Simulation summary

| Compound | Space group | Case | experiment | Functional | Remark | Result |
|---|---|---|---|---|---|---|
| monoclinic PtTiSe<sub>2</sub>Te<sub>2</sub> | Pm | point defect Vac<sub>Se</sub><sup>×</sup> (next to 1 Pt and 2 Ti), 24 atoms per supercell | - | PBE+D3(BJ) | - | mean outward shift of the defect site's first shell of neighbours 0.121 Å; largest shift of a host atom 0.220 Å |
| tetrataenite (FeNi) | - | - | FeNi (alloy, Fm-3m): saturation moment per atom = 1.64 μB (magnetic induction) | GGA-PBEsol | - | net magnetic moment 1.64 μB per atom |
| monoclinic SnGe<sub>4</sub>SiN<sub>8</sub> | Pm | - | - | DFT-LDA | doubtful: it includes the strain energy of another functional's geometry | formation energy -0.49 eV per atom |
| (100) tetragonal Fe<sub>2</sub>As surface | P4/nmm | film thickness 8.9 Å | - | GGA-PBEsol | - | mean distance to the nearest neighbour 2.377 Å; distance between the film's outermost nuclei 7.915 Å; shortest distance between two atoms 2.305 Å |
| In₂GaAlS₆ | R3 | substitutional molybdenum impurity at the indium site (site 1 of 2), site fraction 1/6 | - | GGA-PBE | - | net spin moment of the cell 3.005 μB; largest spin moment on one atom 2.188 μB |
| BiSc3SeTe5 | Cm | sheet, 1 layer | - | r²SCAN+D3(BJ)+SOC | doubtful: it includes the strain energy of another functional's geometry | formation energy -0.96 eV per atom |
| orthorhombic Zr<sub>2</sub>TiHfO<sub>8</sub> | C222 | point defect Vac<sub>O</sub><sup>×</sup> (next to 1 Hf and 2 Zr), pure-element reservoirs, 36-atom supercell | - | MACE-MPA-0 (machine-learned potential) | - | formation energy 5.96 eV |
| brucite-type H<sub>2</sub>NiO<sub>2</sub> | - | two-dimensional (2D) nanosheet, 1-layer | - | rev-vdW-DF2 | - | hole mass (harmonic mean over directions) 1.124 m_e; largest spin moment on one atom 1.581 μB |